{"compound": "SnGePb8", "space_group": "Imm2", "method": "PBEsol", "cell volume per atom [A^3/atom]": 38.6}
{"compound": "Sn7STe6", "space_group": "C2/m", "method": "PET-OMAD-S (machine-learned potential)", "cell volume per atom [A^3/atom]": 29.8}
{"compound": "In5SnSb2AsTe", "space_group": "P1", "method": "r2SCAN", "cell volume per atom [A^3/atom]": 34.3}
{"compound": "HfZr3O8", "space_group": "I-42m", "method": "r2SCAN", "cell volume per atom [A^3/atom]": 11.2}
{"compound": "trigonal SnTiPtSe6", "space_group": "P-31m", "method": "r²SCAN+D3(BJ)", "cell volume per atom [A^3/atom]": 23.5}
{"compound": "cubic perovskite strontium metasilicate", "system": "under biaxial strain of -0.5% in the (001) plane", "method": "rigid-ion Morse (force field)", "cell volume per atom [A^3/atom]": 10.4, "measured": "unstrained SrSiO3 (C2/c): volume 14.87 Å³/atom (293 K, diffraction)"}
{"compound": "ScRu2", "space_group": "Fd-3m", "method": "r2SCAN", "cell volume per atom [A^3/atom]": 16.1}
{"compound": "rhombohedral S", "space_group": "R-3", "system": "-1.5% biaxial strain in the (11-20) plane", "method": "rev-vdW-DF2", "cell volume per atom [A^3/atom]": 22.1, "measured": "unstrained S (R-3): volume 23.56 Å³/atom (183 K, diffraction)"}
{"compound": "tetragonal zinc germanium arsenide (ZnGeAs2)", "space_group": "P-4m2", "method": "r2SCAN", "cell volume per atom [A^3/atom]": 22.6, "measured": "ZnGeAs2 (I-42d): volume 22.40 Å³/atom (diffraction)"}
{"compound": "monoclinic Cs2CaMn2Te4", "space_group": "C2/m", "method": "PET-OMat-S (machine-learned potential)", "cell volume per atom [A^3/atom]": 38.0}
{"compound": "Sr3GeO", "space_group": "Pnma", "method": "PET-OMat-S+D3(BJ) (machine-learned potential)", "cell volume per atom [A^3/atom]": 25.5, "measured": "volume 25.73 Å³/atom (diffraction)"}
{"compound": "U2Ni3Al", "space_group": "P63/mmc", "method": "SevenNet-0 (machine-learned potential)", "cell volume per atom [A^3/atom]": 15.3}
{"compound": "La4Ag3Au", "space_group": "P4/mmm", "system": "at 1 GPa", "method": "PBEsol", "cell volume per atom [A^3/atom]": 25.8}
{"compound": "rhombohedral Ni3GaVSe8", "space_group": "R3m", "method": "PBEsol", "cell volume per atom [A^3/atom]": 18.7}
{"compound": "orthorhombic CdBe3S3Se", "space_group": "Pmm2", "method": "HSE06", "cell volume per atom [A^3/atom]": 17.4}
{"compound": "tetragonal RbMnSb", "space_group": "P4/nmm", "method": "rev-vdW-DF2", "cell volume per atom [A^3/atom]": 30.1, "measured": "volume 31.60 Å³/atom (diffraction)"}
{"compound": "chalcopyrite magnesium germanium arsenide", "system": "pressure: 2 GPa", "method": "HSE06", "cell volume per atom [A^3/atom]": 23.9}
{"compound": "Nb5Se4", "space_group": "I4/m", "system": "+1.5% uniaxial strain along [100]", "method": "PET-OMAD-S (machine-learned potential)", "cell volume per atom [A^3/atom]": 18.4}
{"compound": "Bi2Se2S", "space_group": "R3m", "method": "LDA", "cell volume per atom [A^3/atom]": 26.1}
{"compound": "trigonal Al2WO6", "space_group": "P-31m", "method": "LDA", "cell volume per atom [A^3/atom]": 9.1}
{"compound": "orthorhombic Fe3PtNi4", "space_group": "Pmmm", "system": "uniaxial [100] strain of +0.5%", "method": "PBEsol", "cell volume per atom [A^3/atom]": 11.5}
{"compound": "PbWO4", "space_group": "I41/amd", "method": "r2SCAN", "cell volume per atom [A^3/atom]": 17.4, "measured": "PbWO4 (I41/a): volume 14.91 Å³/atom (diffraction)"}
{"compound": "cubic BaPO3", "space_group": "Fm-3m", "method": "r2SCAN", "cell volume per atom [A^3/atom]": 12.0}
{"compound": "Au2GaSn2", "space_group": "Cmc21", "system": "+2.4% uniaxial strain along [010]", "method": "PBEsol", "cell volume per atom [A^3/atom]": 23.7}
{"compound": "monoclinic HgAlGaSe2Te2", "space_group": "C2", "method": "MACE-MPA-0+D3(BJ) (machine-learned potential)", "cell volume per atom [A^3/atom]": 29.0}
{"compound": "rhombohedral NaLiTiTeO6", "space_group": "R3", "method": "HSE06", "cell volume per atom [A^3/atom]": 12.1}
{"compound": "CaYLi2Sn2", "space_group": "P-3m1", "method": "r²SCAN+D3(BJ)", "cell volume per atom [A^3/atom]": 23.8}
{"compound": "tetragonal CrRhPd6", "space_group": "P4/mmm", "system": "under biaxial strain of -3% in the (110) plane", "method": "PBEsol", "remark": "doubtful", "cell volume per atom [A^3/atom]": 13.9}
{"compound": "orthorhombic KGaOS", "space_group": "Pmm2", "method": "LDA", "cell volume per atom [A^3/atom]": 19.7}
{"compound": "tetragonal PdIn5", "space_group": "P4/mmm", "system": "uniaxial [110] strain of +1.5%", "method": "PBEsol", "cell volume per atom [A^3/atom]": 24.8}
{"compound": "triclinic C6H4ClP3", "space_group": "P-1", "method": "r²SCAN+D3(BJ)", "cell volume per atom [A^3/atom]": 14.3}
{"compound": "hexagonal V4C2SnPb", "space_group": "P-6m2", "method": "r2SCAN", "cell volume per atom [A^3/atom]": 13.9}